Calculated properties

CdSb-type ZnAs was studied in BLYP, where its formation energy equals -0.13 eV/atom. Sr2ZnSn2OS6 [P-421m] was studied in HSE06+D3, where its lattice constant a equals 9.566 Å and its lattice constant c equals 6.262 Å. In the lab, it shows a = 9.664, c = 6.33 Å (tetragonal). Within rev-vdW-DF2, Cu₂ZnSiS₄ [Pmn2₁] is found to have a formation energy of -0.60 eV/atom. Within G₀W₀@HSE06, Bi₂ZnB₂O₇ [Pba2] (on the r2SCAN structure) is found to have a computed least direct gap of 4.91 eV. C40 NbSi2 [P6222] was studied in r2SCAN+D4, where its lattice constant a equals 4.781 Å and its lattice constant c equals 6.566 Å. As measured, it has a = 4.785, c = 6.576 Å (CrSi2 type (C40), X-ray diffraction). CdI2-type TiCl₂ [P3̄m1] was studied in MS2, where its volume equals 24.4 Å³/atom. Within BLYP, Nb₂CAs MAX phase is found to have a lattice constant a of 3.399 Å and a lattice constant c of 12.072 Å. In the lab, it shows a = 3.322, c = 11.911 Å (293 K, powder XRD). Within B3LYP, fcc Ir [Fm3̄m] is found to have a net magnetic moment of 0.00 μB/atom. NaCl-type CsH was studied in vdW-DF3-opt2, where its formation energy equals -0.26 eV/atom. Measurements on it find a formation enthalpy of -13 kcal/mol, or -0.282 eV/atom. kesterite-type Cu₂ZnSnS₄ was studied in r2SCAN+D3, where its lattice constant a equals 5.383 Å and its lattice constant c equals 10.763 Å. In the lab, it shows a = 5.425, c = 10.867 Å (powder X-ray diffraction). Within r2SCAN, celestine (SrSO₄) (remark: of the electrons alone, at long wavelengths) is found to have a refractive index of 1.64 and a birefringence of 0.0113. In the lab, it shows a refractive index of 1.62 (celestite, at 589 nm, single value) and a size of the birefringence of 0.009 (celestite, single crystal, at 589 nm). Ba₂SmInTe₅ [Cmc2₁] (on the r2SCAN+rVV10 structure) was studied in G₀W₀@r2SCAN (remark: 4f levels left out), where its computed band gap equals 1.73 eV. rutile CrO2 [P42/mnm] was studied in HSE06, where its formation energy equals -1.89 eV/atom. Experiment gives it a formation enthalpy of -139.2 kcal/mol (298 K). Within r2SCANh, B₆O [R3̄m] is found to have a computed least direct gap of 2.73 eV. Within rVV10, RuO₂ [P4₂/mnm] is found to have a net magnetic moment of 0.00 μB/atom. Within MS2, Ag₂MoI₄O₁₄ [C2/c] is found to have a formation energy of -0.61 eV/atom.